Calculated properties

Be1 Ni2 Si1 (P4/mmm, no. 123) | a learned potential, on a structure that the potential relaxed and DFT didn't | equilibrium volume V0 from ML force field relaxation only (no DFT relaxation) 9.86 Å^3/atom | E_f (MLIP energy and geometry, not DFT-relaxed) -0.422 eV atom⁻¹ | machine-learned force field energy above the hull of competing phases (MLFF-optimised geometry, not optimised by DFT) 96 meV atom⁻¹
Ag1 N1 O3 (P4_332, no. 212) | a learned potential, on a structure that the potential relaxed and DFT didn't | equilibrium volume V0 from ML force field relaxation only (no DFT relaxation) 26.96 Å^3/atom | E_f (MLIP energy and geometry, not DFT-relaxed) -0.197 eV atom⁻¹ | machine-learned force field energy above the hull of competing phases (MLFF-optimised geometry, not optimised by DFT) 70 meV atom⁻¹; vs observed: Ag1 N1 O3 (Pbca): volume 12.97 Å³/atom (diffraction), formation enthalpy -124.39 kJ/mol (298.15 K)
SrScSbS4 (Pnma) | a learned potential, on a structure that the potential relaxed and DFT didn't | equilibrium volume V0 from ML force field relaxation only (no DFT relaxation) 22.58 Å^3/atom | E_f (MLIP energy and geometry, not DFT-relaxed) -1.598 eV atom⁻¹ | machine-learned force field energy above the hull of competing phases (MLFF-optimised geometry, not optimised by DFT) 47 meV atom⁻¹
Au2 Mg1 (P-62m, no. 189) | a learned potential, on a structure that the potential relaxed and DFT didn't | equilibrium volume V0 from ML force field relaxation only (no DFT relaxation) 16.67 Å^3/atom | E_f (MLIP energy and geometry, not DFT-relaxed) -0.348 eV atom⁻¹ | machine-learned force field energy above the hull of competing phases (MLFF-optimised geometry, not optimised by DFT) 78 meV atom⁻¹
Ga9 O11 (Pm, no. 6) | a learned potential, on a structure that the potential relaxed and DFT didn't | equilibrium volume V0 from ML force field relaxation only (no DFT relaxation) 11.83 Å^3/atom | E_f (MLIP energy and geometry, not DFT-relaxed) -1.975 eV atom⁻¹ | machine-learned force field energy above the hull of competing phases (MLFF-optimised geometry, not optimised by DFT) 116 meV atom⁻¹
Ta2SbO6F3 (I222) | a learned potential, on a structure that the potential relaxed and DFT didn't | equilibrium volume V0 from ML force field relaxation only (no DFT relaxation) 14.72 Å^3/atom | E_f (MLIP energy and geometry, not DFT-relaxed) -2.707 eV atom⁻¹ | machine-learned force field energy above the hull of competing phases (MLFF-optimised geometry, not optimised by DFT) 38 meV atom⁻¹
FeIrB2O6 (R-3) | a learned potential, on a structure that the potential relaxed and DFT didn't | equilibrium volume V0 from ML force field relaxation only (no DFT relaxation) 8.99 Å^3/atom | E_f (MLIP energy and geometry, not DFT-relaxed) -1.959 eV atom⁻¹ | machine-learned force field energy above the hull of competing phases (MLFF-optimised geometry, not optimised by DFT) 28 meV atom⁻¹
Cu17S8 (P-1) | a learned potential, on a structure that the potential relaxed and DFT didn't | equilibrium volume V0 from ML force field relaxation only (no DFT relaxation) 15.55 Å^3/atom | E_f (MLIP energy and geometry, not DFT-relaxed) -0.174 eV atom⁻¹ | machine-learned force field energy above the hull of competing phases (MLFF-optimised geometry, not optimised by DFT) 59 meV atom⁻¹
Mn19 N20 Re1 (P4/mmm, no. 123) | a learned potential, on a structure that the potential relaxed and DFT didn't | equilibrium volume V0 from ML force field relaxation only (no DFT relaxation) 10.00 Å^3/atom | E_f (MLIP energy and geometry, not DFT-relaxed) -0.226 eV atom⁻¹ | machine-learned force field energy above the hull of competing phases (MLFF-optimised geometry, not optimised by DFT) 110 meV atom⁻¹
ZnHfO3 (R-3) | a learned potential, on a structure that the potential relaxed and DFT didn't | equilibrium volume V0 from ML force field relaxation only (no DFT relaxation) 11.49 Å^3/atom | E_f (MLIP energy and geometry, not DFT-relaxed) -2.954 eV atom⁻¹ | machine-learned force field energy above the hull of competing phases (MLFF-optimised geometry, not optimised by DFT) 111 meV atom⁻¹
As2 Cd2 O7 (Fd-3m, no. 227) | a learned potential, on a structure that the potential relaxed and DFT didn't | equilibrium volume V0 from ML force field relaxation only (no DFT relaxation) 10.38 Å^3/atom | E_f (MLIP energy and geometry, not DFT-relaxed) -1.432 eV atom⁻¹ | machine-learned force field energy above the hull of competing phases (MLFF-optimised geometry, not optimised by DFT) 113 meV atom⁻¹; vs observed: As2 Cd2 O7 (C2/m): volume 13.55 Å³/atom (293 K, diffraction)
Pt1 Sc2 Sn1 (Fm-3m, no. 225) | a learned potential, on a structure that the potential relaxed and DFT didn't | equilibrium volume V0 from ML force field relaxation only (no DFT relaxation) 19.59 Å^3/atom | E_f (MLIP energy and geometry, not DFT-relaxed) -0.866 eV atom⁻¹ | machine-learned force field energy above the hull of competing phases (MLFF-optimised geometry, not optimised by DFT) 147 meV atom⁻¹
Ba1 Ge2 Tc4 Ti6 (P4/mmm, no. 123) | a learned potential, on a structure that the potential relaxed and DFT didn't | equilibrium volume V0 from ML force field relaxation only (no DFT relaxation) 18.39 Å^3/atom | E_f (MLIP energy and geometry, not DFT-relaxed) -0.498 eV atom⁻¹ | machine-learned force field energy above the hull of competing phases (MLFF-optimised geometry, not optimised by DFT) 54 meV atom⁻¹
LiNi4Sb2 (I4/mcm) | a learned potential, on a structure that the potential relaxed and DFT didn't | equilibrium volume V0 from ML force field relaxation only (no DFT relaxation) 15.39 Å^3/atom | E_f (MLIP energy and geometry, not DFT-relaxed) -0.278 eV atom⁻¹ | machine-learned force field energy above the hull of competing phases (MLFF-optimised geometry, not optimised by DFT) 69 meV atom⁻¹
Y7Sc4BN12 (P3m1) | a learned potential, on a structure that the potential relaxed and DFT didn't | equilibrium volume V0 from ML force field relaxation only (no DFT relaxation) 13.19 Å^3/atom | E_f (MLIP energy and geometry, not DFT-relaxed) -1.726 eV atom⁻¹ | machine-learned force field energy above the hull of competing phases (MLFF-optimised geometry, not optimised by DFT) 221 meV atom⁻¹
HoScSe (P4/nmm) | a learned potential, on a structure that the potential relaxed and DFT didn't | equilibrium volume V0 from ML force field relaxation only (no DFT relaxation) 24.10 Å^3/atom | E_f (MLIP energy and geometry, not DFT-relaxed) -1.310 eV atom⁻¹ | machine-learned force field energy above the hull of competing phases (MLFF-optimised geometry, not optimised by DFT) 33 meV atom⁻¹
Hf23 O64 Si7 Ta1 Tl1 (Cm, no. 8) | a learned potential, on a structure that the potential relaxed and DFT didn't | equilibrium volume V0 from ML force field relaxation only (no DFT relaxation) 10.56 Å^3/atom | E_f (MLIP energy and geometry, not DFT-relaxed) -3.589 eV atom⁻¹ | machine-learned force field energy above the hull of competing phases (MLFF-optimised geometry, not optimised by DFT) 71 meV atom⁻¹
Ca4 Ge3 Zr1 (P-31m, no. 162) | a learned potential, on a structure that the potential relaxed and DFT didn't | equilibrium volume V0 from ML force field relaxation only (no DFT relaxation) 25.58 Å^3/atom | E_f (MLIP energy and geometry, not DFT-relaxed) -0.580 eV atom⁻¹ | machine-learned force field energy above the hull of competing phases (MLFF-optimised geometry, not optimised by DFT) 132 meV atom⁻¹
YTe3 (P31m) | a learned potential, on a structure that the potential relaxed and DFT didn't | equilibrium volume V0 from ML force field relaxation only (no DFT relaxation) 33.38 Å^3/atom | E_f (MLIP energy and geometry, not DFT-relaxed) -0.888 eV atom⁻¹ | machine-learned force field energy above the hull of competing phases (MLFF-optimised geometry, not optimised by DFT) 203 meV atom⁻¹
Sc2Se (P4/nmm) | a learned potential, on a structure that the potential relaxed and DFT didn't | equilibrium volume V0 from ML force field relaxation only (no DFT relaxation) 21.73 Å^3/atom | E_f (MLIP energy and geometry, not DFT-relaxed) -1.181 eV atom⁻¹ | machine-learned force field energy above the hull of competing phases (MLFF-optimised geometry, not optimised by DFT) 29 meV atom⁻¹
Al2 Be2 Hf2 Nb3 (Pnma, no. 62) | a learned potential, on a structure that the potential relaxed and DFT didn't | equilibrium volume V0 from ML force field relaxation only (no DFT relaxation) 16.44 Å^3/atom | E_f (MLIP energy and geometry, not DFT-relaxed) -0.178 eV atom⁻¹ | machine-learned force field energy above the hull of competing phases (MLFF-optimised geometry, not optimised by DFT) 126 meV atom⁻¹
Au1 O6 Y3 (C2/m, no. 12) | a learned potential, on a structure that the potential relaxed and DFT didn't | equilibrium volume V0 from ML force field relaxation only (no DFT relaxation) 14.13 Å^3/atom | E_f (MLIP energy and geometry, not DFT-relaxed) -3.068 eV atom⁻¹ | machine-learned force field energy above the hull of competing phases (MLFF-optimised geometry, not optimised by DFT) 17 meV atom⁻¹
Ge1 Nb3 S3 (P6_3/m, no. 176) | a learned potential, on a structure that the potential relaxed and DFT didn't | equilibrium volume V0 from ML force field relaxation only (no DFT relaxation) 19.91 Å^3/atom | E_f (MLIP energy and geometry, not DFT-relaxed) -0.956 eV atom⁻¹ | machine-learned force field energy above the hull of competing phases (MLFF-optimised geometry, not optimised by DFT) 120 meV atom⁻¹
Li1 Mg1 Pd2 Zr2 (P4mm, no. 99) | a learned potential, on a structure that the potential relaxed and DFT didn't | equilibrium volume V0 from ML force field relaxation only (no DFT relaxation) 17.56 Å^3/atom | E_f (MLIP energy and geometry, not DFT-relaxed) -0.511 eV atom⁻¹ | machine-learned force field energy above the hull of competing phases (MLFF-optimised geometry, not optimised by DFT) -1 meV atom⁻¹